Nb3Zr2C2N3 (No. 160), +1% (11-20) biaxial strain
functional: r2SCAN
density of states within about 0.2 eV of the Fermi energy: 0.337 states/eV per atom
energy difference ΔE with respect to the unstrained lattice: 3.867 meV per atom
average in-plane stress (tensile positive): 5.491 GPa

HfSi3C2Ge2 (No. 156), at 8 GPa
functional: PW91
density of states within about 0.2 eV of the Fermi energy: 0.253 states/eV per atom

NiRuGe2 (No. 4), -2.4% biaxial strain in (010), no Poisson relaxation
functional: PBEsol
remark: doubtful
density of states within about 0.2 eV of the Fermi energy: 0.175 states/eV per atom

PtSi (No. 221)
functional: PBEsol
density of states within about 0.2 eV of the Fermi energy: 0.326 states/eV per atom
Fermi-surface average of vF: 9.859 10⁵ m/s
relative total energy (Pnma phase taken as zero): 445.1 meV per atom

LiAsSe2 (No. 123)
functional: r2SCAN
remark: doubtful
density of states within about 0.2 eV of the Fermi energy: 0.133 states/eV per atom

B2 RuAl
functional: r²SCAN+SOC
density of states within about 0.2 eV of the Fermi energy: 0.751 states/eV per atom
Fermi-surface average of vF: 5.688 10⁵ m/s
polycrystalline shear modulus in the Voigt-Reuss-Hill approximation: 117.9 GPa
modulus of elasticity (Hill average): 300.3 GPa
C11: 348.9 GPa
C12: 156.8 GPa
experimental value: shear modulus = 106 GPa (polycrystal, experimental column of Table 8), Young's modulus = 271 GPa (polycrystal, experimental column of Table 8)

VNbTi2Si4 (No. 47), +3% biaxial strain in (001), no Poisson relaxation
functional: PBEsol
density of states within about 0.2 eV of the Fermi energy: 0.615 states/eV per atom
energy difference ΔE with respect to the unstrained lattice: 23.58 meV per atom
average in-plane stress (tensile positive): 8.430 GPa

ordered CoSi0.25Ge0.75 (No. 6)
functional: LDA
density of states within about 0.2 eV of the Fermi energy: 0.795 states/eV per atom

MgGePAs (No. 160)
functional: PBE+SOC
density of states within about 0.2 eV of the Fermi energy: 0.332 states/eV per atom
Fermi-surface average of vF: 3.104 10⁵ m/s

In5Cu2 (No. 139), at 8 GPa
functional: vdW-DF-cx
density of states within about 0.2 eV of the Fermi energy: 0.370 states/eV per atom

RuO2 (No. 136), at 9 GPa
functional: PBEsol
density of states within about 0.2 eV of the Fermi energy: 0.535 states/eV per atom

Cu2YLaSb4 (No. 99), -1.2% [100] uniaxial strain
functional: r2SCAN
density of states within about 0.2 eV of the Fermi energy: 0.258 states/eV per atom
energy difference ΔE with respect to the unstrained lattice: 1.141 meV per atom
axial stress under uniaxial loading (tensile positive): -1.225 GPa